Computed values

## Ge2Al2Te5 [#164], at 2 GPa
DFT-LDA results
volume: 24.4 Å³/atom

## ZnCaGe2O6 [#123]
DFT (PBEsol) results
volume: 10.2 Å³/atom
experiment: ZnCaGe2O6 (C2/c): volume 12.01 Å³/atom (298 K, diffraction)

## W3MoS8 [Imm2], -3% biaxial strain in the (010) plane
PBE+D3(BJ) results
volume: 16.5 Å³/atom

## RhRu [#221]
DFT (PBE) results
volume: 14.4 Å³/atom

## Al2O3 (alumina) [#160], [11-20] axis strained uniaxially by -0.75%
PET-MAD-S 1.6 (machine-learned potential) results
volume: 9.0 Å³/atom
experiment: unstrained Al2O3 (R-3c): volume 8.50 Å³/atom (diffraction)

## IrCu2 [P-3m1], -1.5% biaxial strain in the (0001) plane
DFT (PBE) results
volume: 12.8 Å³/atom

## CuNi2Co [#160], [11-20] axis strained uniaxially by -2.4%
EAM (force field) results
volume: 11.1 Å³/atom

## PdNa2C2 [#164], -1.2% equibiaxial strain in (0001)
PET-OMat-S (machine-learned potential) results
volume: 18.1 Å³/atom

## AlB3P4 [#25]
GFN1-xTB (tight binding) results
volume: 18.5 Å³/atom

## TaHf [#65]
DFT (PBE) results
volume: 20.1 Å³/atom

## AuCu3-type Sn3Th, -1% equibiaxial strain in (001)
DFT (PBEsol) results
volume: 25.6 Å³/atom
experiment: unstrained Sn3Th (Pm-3m): volume 26.31 Å³/atom (diffraction)

## Si5CGe4 [#119]
GFN1-xTB (tight binding) results
volume: 20.1 Å³/atom

## Ta2AlLaO8 [#3]
DFT (PBE) results
volume: 12.4 Å³/atom

## PtFe5Mn2B4 [#6]
DFT-LDA results
volume: 8.8 Å³/atom

## Ga6N3P2As [#156]
DFT (PBEsol) results
volume: 15.8 Å³/atom

## Pb3C2Ge [P3m1]
PET-OMat-S (machine-learned potential) results
volume: 23.5 Å³/atom